Task: estimate the r2SCAN result for NaNbF6 [R-3].
Answer: bulk modulus 3 GPa
Experiment gives NaNbF6 (Fm-3m) a bulk modulus of 14.6 GPa (high-pressure powder diffraction).

Task: estimate the r²SCAN+rVV10 result for Y10O9(O2)6 [P1].
Answer: bulk modulus 157 GPa

Q: What does r2SCAN give for ScAu3 [I4/mmm]?
A: The bulk modulus is 136 GPa.

Q: What does r2SCAN give for Sc5GeNb18S36 [P312]?
A: The bulk modulus is 88 GPa.

Q: What does r2SCAN give for Th3Os2Ir2Si4 [Immm]?
A: The bulk modulus is 175 GPa.

Task: estimate the r2SCAN result for Gd2Zr2O7 [Cc].
Answer: bulk modulus 177 GPa
Experimentally, Gd2Zr2O7 (Fd-3m) has a bulk modulus of 174 GPa (ultrasonic pulse-echo).

Task: estimate the r²SCAN+rVV10 result for La3NTe3 [Pnma].
Answer: bulk modulus 47 GPa

Q: What does r2SCAN give for PbSnO3 [Imma]?
A: The bulk modulus is 164 GPa.

Q: What does r²SCAN+rVV10 give for kyanite (Al2SiO5)?
A: The bulk modulus is 195 GPa.
When it is measured, the bulk modulus is 184 GPa (kyanite, 300 K).

Task: estimate the r²SCAN+rVV10 result for BaSrCuGaO3Se [P4/nmm].
Answer: bulk modulus 97 GPa

Q: What does r²SCAN+U give for Mg11Mo12O48 [P-1]?
A: The bulk modulus is 55 GPa.

Task: estimate the r2SCAN result for EuSn(BO3)2 [R-3].
Answer: bulk modulus 122 GPa

Task: estimate the r2SCAN result for TmZrGe4 [Amm2].
Answer: bulk modulus 98 GPa

Q: What does r2SCAN give for Lu3Co34Ga33 [P4/m]?
A: The bulk modulus is 165 GPa.

Q: What does r²SCAN+U give for LiNi3W4O16 [P-1]?
A: The bulk modulus is 144 GPa.

Task: estimate the r2SCAN result for ordered Na0.875Li0.125 [P4/nmm].
Answer: bulk modulus 8 GPa

Q: What does r²SCAN+rVV10 give for Ca3Cd2O5 [Immm]?
A: The bulk modulus is 132 GPa.

Q: What does r²SCAN+rVV10 give for AgCuGaBS4 [P222_1]?
A: The bulk modulus is 94 GPa.

Task: estimate the r²SCAN+U+rVV10 result for CuMg(OH)4 [P-1].
Answer: bulk modulus 60 GPa

Q: What does r2SCAN give for Mn4Co4Rh4SnSb3 [P4mm]?
A: The bulk modulus is 179 GPa.

Q: What does r2SCAN give for Zn7Al22O40 [P1]?
A: The bulk modulus is 201 GPa.

Task: estimate the r2SCAN result for Zn3Sn5Ge2P6 [I-43m].
Answer: bulk modulus 67 GPa

Q: What does r2SCAN give for Hf3AgC2 [P6_3/mmc]?
A: The bulk modulus is 149 GPa.

Task: estimate the PBEsol result for ScNbO4 [C2/m].
Answer: bulk modulus 164 GPa